With TPSS, we obtain for rhombohedral BaTiO3 (-1.6% isotropic strain within the (11-20) plane) a volume per atom of 13 Å³/atom. In the lab, unstrained BaTiO3 (R3m) shows a volume of 12.83 Å³/atom (diffraction). With SG4, we obtain for ordered Hf0.5Zr0.5Cr2 (F-43m) a volume per atom of 15 Å³/atom. Calculations on Zr2Ru3In (P4/mmm) with PBEsol yield a volume per atom of 17 Å³/atom. Calculations on ordered Ba0.875Sr0.125O (P-6m2) with PBEsol yield a volume per atom of 19 Å³/atom. With r2SCAN+D3(BJ), we obtain for Na3SeF (Pm-3m) a volume per atom of 18 Å³/atom. With PBEsol, we obtain for La5Ag (P4/mmm) (+2% isotropic strain within the (110) plane) a volume per atom of 32 Å³/atom. Calculations on ScIrSi3 (I4mm) with PBEsol yield a volume per atom of 16 Å³/atom. With SG4, we obtain for pyrite PdSe2 (at 8 GPa) a volume per atom of 18 Å³/atom. In experiments on PdSe2 (Pbca) at ambient pressure, the volume is 21.20 Å³/atom (diffraction).